formula & space group & system & functional & result & observed \\
\hline
IrLiSiZr & #216 & - & GGA-PBEsol & theoretical bandgap 1.38 eV & - \\
V2Sn & I4/mmm & +3% biaxial strain in the (001) plane & BLYP & density of states N(E) averaged over approximately EF ± 0.2 eV 0.628 states/eV per atom; average Fermi velocity 3.040 10⁵ m/s & - \\
A15 Mo3Si & Pm-3n & -1.5% uniaxial strain along [001] & HSE & theoretical bandgap 0.00 eV & unstrained Mo3Si (Pm-3n): band gap 0 eV (a metal, no gap) \\
Ta5Pb & Cmmm & - & GGA-PBEsol & theoretical bandgap 0.00 eV & - \\
GeO4Pt & #109 & - & MACE-MPA-0 (machine-learned potential) & lowest optical phonon frequency at Γ (imaginary shown as negative) 89.37 cm^-1 & - \\
Cd2Mg2S3Se & #160 & with the lattice vectors of Mg2Zn2S3Se & r²SCAN & mean nearest-neighbour (NN) spacing 2.389 Å; average of the 4 shortest interatomic distances from the Cd site 2.454 Å & - \\
Br3HSi & #173 & at p = 2 GPa & r2SCAN+D3(BJ) & volume per atom 25.1 Å3/atom & - \\
CoNb2Ru8Ta & #8 & - & WC & density of states N(E) averaged over approximately EF ± 0.4 eV 1.157 states/eV per atom & - \\
Ag3La2Pd & #25 & - & BEEF-vdW & theoretical bandgap 0.00 eV & - \\
Ti3Al & P63/mmc & +0.5% biaxial strain in the (11-20) plane & r²SCAN & volume per atom 16.7 Å3/atom & unstrained Ti3Al (P63/mmc): volume 16.72 Å³/atom (300 K, diffraction) \\
Cd3SSnTe3 & #156 & (11-20) in-plane biaxial strain of +1.6%, no out-of-plane cell relaxation & HSE & theoretical bandgap 0.46 eV & - \\
Ag7F31Zr6 & #148 & under uniaxial strain of +0.5% in the [11-20] direction & evGW0@r2SCAN & theoretical bandgap 6.29 eV & - \\